At the DFT (r2SCAN) level, CdZn3S4 (R3m) (under an applied pressure of 1.5 GPa) shows an a-axis length of 3.852 Å, a unit-cell edge length c of 38.34 Å, a density of 4.416 g/cm³, a mean nearest-neighbour distance of 2.340 Å, a shortest S–X distance (X in the first shell) of 2.307 Å and a largest S–ligand distance in the first coordination shell of 2.509 Å. At the HSE12s+SOC level, Mo2Ag2Cu (I4mm) (under an applied pressure of 4 GPa) shows a D(E) averaged from about 0.2 eV below to about 0.2 eV above EF of 0.556 states/eV per atom. According to hybrid DFT (HSE06), Hf2ZrN (Cmmm) (-1.2% uniaxial strain parallel to [010]) (remark: without LO-TO splitting) has a highest phonon wavenumber at q = 0 (without LO–TO splitting) of 637 cm^-1. According to DFT (r2SCAN), B4N2AsP (Pm) (under an applied pressure of 3 GPa) has an a-axis length of 4.795 Å, a lattice parameter b of 2.916 Å, a unit-cell edge length c of 5.128 Å, a density of 4.103 g/cm³, a mean nearest-neighbour distance of 1.687 Å and a shortest As–X distance (X in the first shell) of 1.938 Å. At the DFT (r2SCAN) level, Ge2As2O (Cmc21) (remark: doubtful: two programs disagree under PBEsol) shows a ΔEf of -0.4 eV atom⁻¹. At the r2SCAN+D3(BJ) level, Cu2CdGeS2Te2 (C2) (remark: doubtful: it includes the strain energy of another functional's geometry) shows a ΔEf of -0.4 eV atom⁻¹. According to r2SCAN+rVV10+SOC, Li2CdSnTe3Se (Cm) (remark: doubtful: it includes the strain energy of another functional's geometry) has a ΔEf of -0.7 eV atom⁻¹. According to DFT (r2SCAN), Pd9CdIn2 (P-3m1) (remark: without LO-TO splitting) has a highest phonon wavenumber at q = 0 (without LO–TO splitting) of 196 cm^-1. At the optPBE-vdW level, ScAlN2 (I41/amd) (+0.75% isotropic strain within the (001) plane) shows a calculated smallest direct gap of 1.133 eV. According to r2SCAN+rVV10, GaBNAs (P-6m2) has a conduction-band effective mass of 0.10 m₀. According to hybrid DFT (HSE06), Sr4Ga2Al (R-3m) (remark: without LO-TO splitting) has a highest phonon wavenumber at q = 0 (without LO–TO splitting) of 179 cm^-1. At the MS0 level, Y2TeS (R-3m) shows a D(E) averaged from about 0.2 eV below to about 0.2 eV above EF of 0.320 states/eV per atom and a mean Fermi speed of 3.774 10⁵ m/s. At the rVV10 level, GeSe (P3m1) (on the lattice of GeS) (remark: without LO-TO splitting) shows a highest phonon wavenumber at q = 0 (without LO–TO splitting) of 247 cm^-1. In the lab, unstrained GeSe (gamma, hexagonal layered, P63mc) shows a highest zone-centre phonon of 269 cm⁻¹ (Raman spectroscopy). According to DFT (PBEsol), indium(I) sulfide (In2S) (R-3m) has a lowest zone-center optical phonon frequency (negative if imaginary) of 50.56 cm^-1. At the SCAN+rVV10 level, TaNbCo10 (C2/m) (remark: doubtful: it includes the strain energy of another functional's geometry) shows an E_mix (ref. TaCo5 and NbCo5, both Cmmm) of 0.093 meV per atom. At the optB86b-vdW level, Au2Br3Cl (Pm) (under an applied pressure of 4 GPa) (remark: doubtful) shows a D(E) averaged from about 0.2 eV below to about 0.2 eV above EF of 0.540 states/eV per atom.